{"compound": "tetragonal Nb5Te4", "space_group": "I4/m, #87", "method": "r²SCAN", "a-axis lattice constant [angstrom]": 10.37, "cell parameter along the c axis [angstrom]": 3.705, "density [g/cm3]": 8.125, "average nearest-neighbor distance [angstrom]": 2.807, "shortest center-to-vertex distance in the Nb coordination polyhedron [angstrom]": 2.789, "d_max from Nb to its first coordination shell [angstrom]": 3.018, "lab value": "a = 10.231, c = 3.719 Å (Ti5Te4 type)"}
{"compound": "cubic Li2CdSn", "space_group": "F-43m, #216", "method": "SevenNet-0 (machine-learned potential)", "ΔH_f [eV atom⁻¹]": -0.34}
{"compound": "cubic TiMn4Al", "space_group": "F-43m, #216", "method": "vdW-DF-cx", "density of states within about 0.2 eV of the Fermi energy [states/eV per atom]": 1.314}
{"compound": "orthorhombic ordered Sn0.5Ge1.5C3", "space_group": "Imm2, #44", "method": "GGA-PBEsol", "volume [Å³/atom]": 11.3}
{"compound": "WC", "space_group": "P213", "method": "rSCAN", "ΔH_f [eV atom⁻¹]": 0.73, "lab value": "WC (P-6m2): formation enthalpy -38 kJ/mol, or -0.197 eV/atom (298 K)"}
{"compound": "pyrochlore Y2V2O7", "system": "under biaxial strain of +2.25% in the (111) plane", "method": "r²SCAN", "a-axis lattice constant [angstrom]": 10.10, "density [g/cm3]": 5.063, "average nearest-neighbor distance [angstrom]": 2.003, "shortest center-to-vertex distance in the Y coordination polyhedron [angstrom]": 2.182, "d_max from Y to its first coordination shell [angstrom]": 2.188, "lattice strain Δd/d_0 of the (111) planes [%]": -1.745, "lab value": "unstrained Y2V2O7 (Fd-3m): a = 10.014 Å (X-ray diffraction)"}
{"compound": "orthorhombic FePt2Co", "space_group": "Pmmm, #47", "method": "WC", "density of states within about 0.2 eV of the Fermi energy [states/eV per atom]": 1.012, "mean carrier speed at the Fermi energy [10⁵ m/s]": 3.103, "near-E_F spin polarization [%]": -58.99, "maximum local spin moment [μ_B]": 2.946}
{"compound": "B8 BaO", "system": "at p = 8 GPa", "method": "HSE", "computed direct gap E_g,dir [eV]": 3.801, "lab value": "BaO (NaCl type, Fm-3m) at ambient pressure: smallest direct gap 3.98 eV (single crystal, 2 K, direct gap at X point)"}
{"compound": "MnB4", "space_group": "Pnnm", "system": "+2.25% uniaxial strain along [100], other dimensions held", "method": "AM05", "magnetic moment [μ_B/atom]": 0.10}
{"compound": "orthorhombic Y3Si5N9O", "space_group": "Pbcm, #57", "method": "optB88-vdW", "remark": "doubtful: it includes the strain energy of another functional's geometry", "ΔH_f [eV atom⁻¹]": -1.73}
{"compound": "ScAu3O6", "space_group": "P-1", "method": "SCAN+rVV10", "volume [Å³/atom]": 13.2}
{"compound": "orthorhombic LuGa2Al4P7", "space_group": "Imm2, #44", "method": "GGA-PBEsol", "electron effective mass [m_e]": 2.09}
{"compound": "triclinic ZrTi2Pt2NiGe3", "space_group": "P1, #1", "system": "P1 configuration, 50% heteroatomic pairs", "method": "r²SCAN", "energy relative to the ordered Cm structure [meV atom⁻¹]": -2.454}
{"compound": "Pb5SnS3Te3", "space_group": "P3m1", "system": "+1.2% uniaxial strain along [0001]", "method": "GLLB-SC", "harmonic mean of the directional hole effective masses [m_e]": 0.210}
{"compound": "R-Nb2O5", "system": "under biaxial strain of +2% in the (010) plane", "method": "LAK", "harmonic mean of the directional hole effective masses [m_e]": 2.005}
{"compound": "tetragonal Mg3Y4Ga", "space_group": "P4/mmm, #123", "system": "under biaxial strain of +3% in the (001) plane", "method": "PET-OMat-S (machine-learned potential)", "ΔE vs. the undeformed cell [meV atom⁻¹]": 7.311, "half-trace of the in-plane stress tensor (compression negative) [GPa]": 1.535}
{"compound": "monoclinic Sn3O4", "space_group": "P2_1/c, #14", "method": "r²SCAN+rVV10", "volume [Å³/atom]": 16.1}
{"compound": "Zr5Tl", "space_group": "P-62m", "method": "PET-OMat-S (machine-learned potential)", "lowest optical phonon frequency at Γ (imaginary shown as negative) [cm⁻¹]": 73.94}
{"compound": "tetragonal NaNbWO6", "space_group": "P-42_1m, #113", "system": "ε_biax = +1% in the (001) plane, all other strains zero", "method": "GLLB-SC", "harmonic mean of the directional hole effective masses [m_e]": 6.236}
{"compound": "rhombohedral Cs2Rb2HgSb2", "space_group": "R-3m, #166", "method": "HSE", "computed direct gap E_g,dir [eV]": 1.422, "harmonic mean of the directional hole effective masses [m_e]": 1.210}
{"compound": "rutile VO2", "space_group": "P42/mnm", "system": "+0.75% uniaxial strain along [110]", "method": "MACE-MPA-0 (machine-learned potential)", "ΔE vs. the undeformed cell [meV atom⁻¹]": 0.489, "uniaxial tensile stress (negative in compression) [GPa]": 2.038}
{"compound": "orthorhombic HfGeO4", "space_group": "Cmmm, #65", "method": "HSE", "ΔH_f [eV atom⁻¹]": -2.66}
{"compound": "tetragonal TaW7", "space_group": "P4/mmm, #123", "method": "GGA-PBEsol", "volume [Å³/atom]": 15.9}
{"compound": "tetragonal ordered Cu3Sn0.5Ge0.5", "space_group": "P4/mmm, #123", "method": "HISS", "density of states within about 0.2 eV of the Fermi energy [states/eV per atom]": 0.210}
{"compound": "rhombohedral CaCu2Al", "space_group": "R-3m, #166", "method": "GGA-PBEsol", "C13 [GPa]": 19.91, "C33 [GPa]": 80.22, "C44 [GPa]": 18.32, "isotropic Poisson ratio (VRH)": 0.262, "aggregate compressional wave velocity V_P [km s⁻¹]": 5.001, "shear sound speed (polycrystalline) [km s⁻¹]": 2.842}
{"compound": "trigonal AuScSe2", "space_group": "P3m1, #156", "method": "r²SCAN", "remark": "without LO-TO splitting", "maximum zone-center phonon frequency (no LO-TO splitting) [cm⁻¹]": 261}
{"compound": "Nb4W2CoAg", "space_group": "R-3m", "system": "on the lattice of Nb4W2CoCu", "method": "GGA-PBEsol", "magnetic moment [μ_B/atom]": 0.12}
{"compound": "monoclinic Cu3AlGa2Te6", "space_group": "Cm, #8", "system": "Cm configuration, 40% heteroatomic pairs", "method": "PET-MAD-S 1.6 (machine-learned potential)", "ΔH_f [eV atom⁻¹]": -0.32}
{"compound": "tetragonal FeCo2Ga", "space_group": "P4/mmm, #123", "method": "DFT-LDA", "isotropic Poisson ratio (VRH)": 0.339, "aggregate compressional wave velocity V_P [km s⁻¹]": 6.015, "shear sound speed (polycrystalline) [km s⁻¹]": 2.969, "Debye temperature (elastic) [K]": 448.5}
{"compound": "NiN4H6O4", "space_group": "C2/m", "system": "at 6 GPa", "method": "vdW-DF-cx", "computed direct gap E_g,dir [eV]": 1.163}
{"compound": "orthorhombic Nb2Pd4InGa", "space_group": "Pmmm, #47", "method": "r²SCAN", "a-axis lattice constant [angstrom]": 2.902, "b-axis lattice constant [angstrom]": 5.853, "cell parameter along the c axis [angstrom]": 7.548, "density [g/cm3]": 10.31, "average nearest-neighbor distance [angstrom]": 2.755, "shortest center-to-vertex distance in the Nb coordination polyhedron [angstrom]": 2.821}
{"compound": "MgAg2SiTeSe3", "space_group": "Cm", "method": "OFR2", "ΔH_f [eV atom⁻¹]": -0.45}